{"compound": "hcp Ag", "space_group": "P63/mmc", "method": "PET-MAD-S 1.6 (machine-learned potential)", "remark": "without LO-TO splitting", "highest phonon wavenumber at q = 0 (without LO–TO splitting) [cm^-1]": 161}
{"compound": "GeSiO4", "space_group": "I-4, no. 82", "system": "under biaxial strain of -3% in the (001) plane, other dimensions fixed", "method": "WC", "E_strain [meV atom⁻¹]": 4.817, "average in-plane stress (σ_xx + σ_yy)/2 (tensile > 0) [GPa]": -1.815}
{"compound": "rock-salt TiC", "method": "r2SCAN meta-GGA", "volume [Å3/atom]": 10, "experiment": "volume 10.13 Å³/atom (diffraction)"}
{"compound": "V2Ti3Si3", "space_group": "P6_3/mcm, no. 193", "system": "ε_biax = +3% in the (10-10) plane", "method": "r2SCAN meta-GGA", "volume [Å3/atom]": 15}
{"compound": "wurtzite HgS", "system": "initially wurtzite", "method": "r2SCAN+D3(BJ)", "volume [Å3/atom]": 26, "experiment": "HgS (F-43m): volume 25.05 Å³/atom (diffraction)"}
{"compound": "TiPbO3", "space_group": "Pm-3m, no. 221", "method": "DFT-LDA", "volume [Å3/atom]": 12, "experiment": "TiPbO3 (P4mm): volume 12.67 Å³/atom (158 K, diffraction)"}
{"compound": "rock-salt CaSe", "space_group": "Fm-3m, no. 225", "system": "+2.4% axial strain in the [111] direction", "method": "PET-MAD-S 1.6 (machine-learned potential)", "E_strain [meV atom⁻¹]": 3.419, "uniaxial stress (tension positive) [GPa]": 1.764}
{"compound": "C7Sn", "space_group": "Cm, no. 8", "method": "DFT (PBE)", "electronic DOS in a window of about ±0.2 eV centered on the Fermi energy [states/eV per atom]": 0.216}